compound  space group  system  method  remark  result  measured
Na2LiF3  P-3m1  +2% biaxial strain in the (0001) plane  GGA-PBE  without LO-TO splitting  highest Γ-point phonon frequency 460 cm^-1  -
BaSrZr2O6  Amm2  +2.4% biaxial strain in the (100) plane  HSE06@PBE  -  calculated direct band gap 5.584 eV  -
VSSe  -  sheet, +1% biaxial strain in its plane  r²SCAN  doubtful  electron affinity χ 5.76 eV  -
Au3 In1 O2  Pmma  -  r²SCAN  -  volume 19.2 Å³/atom  -
Cl2 La2 P2 Sr1  Cc  -  PET-MAD-S 1.6 (machine-learned potential)  -  formation energy per atom -2.07 eV/atom  -
Ge1 Sb2 Se4  -  ultrathin sheet  revPBE  doubtful  ionization potential (IP) 5.61 eV  -
O2 Si1  Cc  -1.2% uniaxial strain along [010]  rev-vdW-DF2  -  volume 14.2 Å³/atom  unstrained O2 Si1 (Cc): volume 14.74 Å³/atom (diffraction)
ScGaO3  P63/mmc  -  GW (G0W0@PBE)  -  calculated direct band gap 4.833 eV  -
Ge2 O8 Si1 Sn1  P1̄  -  GGA-PBEsol  doubtful: it includes the strain energy of another functional's geometry  formation energy per atom -1.94 eV/atom  -
Au1 Mn1 Zr1  C2/m  -1% biaxial strain in the (010) plane  GGA-PBEsol  -  volume 17.1 Å³/atom  -
O5 Sb1 Ta1  Pm  -  GGA-PBEsol  -  calculated band gap Eg 1.34 eV  -
N2 Sc1 Y1  P4/mmm  -  GGA-PBEsol  -  modulus of rigidity (Hill average) 141.3 GPa; Young's modulus (Voigt–Reuss–Hill average) 338.3 GPa; elastic stiffness constant C11 372.5 GPa; elastic stiffness constant C12 93.77 GPa; elastic stiffness constant C13 90.65 GPa; elastic stiffness constant C33 380.2 GPa  -
Hf2 K1 La1 O6  Pmm2  -  GGA-PBEsol  -  volume 13.7 Å³/atom  -
Co1 Fe1  R3̄m  -  r2SCAN+rVV10  doubtful: it includes the strain energy of another functional's geometry  energy per atom referenced to the Cmmm structure 74.13 meV/atom  -
MgHg2SeTe2  P3m1  -  revPBE+D3  -  formation energy per atom -0.39 eV/atom  -
Al3 As4 In2 Sb1  R3m  -  PET-OMat-S+D3(BJ) (machine-learned potential)  -  modulus of rigidity (Hill average) 29.81 GPa; Young's modulus (Voigt–Reuss–Hill average) 76.65 GPa; ν (Hill average) 0.285; Vickers hardness HV from an empirical formula 4.502 GPa; polycrystalline longitudinal elastic wave velocity vl 4.632 km s⁻¹; isotropic aggregate VS 2.538 km s⁻¹  -